DFT results

2H-copper gallium oxide
functional: r2SCAN
atomic volume: 10.9 Å3/atom
experimental value: CuGaO2 (R-3m): volume 11.32 Å³/atom (diffraction)

Ti2TaWN4 (space group P3m1), -1.5% biaxial strain in the (0001) plane
functional: PBEsol
atomic volume: 9.7 Å3/atom

RuIr5 (space group C2/m)
functional: MACE-MPA-0 (machine-learned potential)
atomic volume: 14.3 Å3/atom

BiSe (space group Fm-3m), at 1 GPa
functional: PBE+D4
atomic volume: 27.6 Å3/atom
experimental value: BiSe (Fm-3m) at ambient pressure: volume 26.87 Å³/atom (diffraction)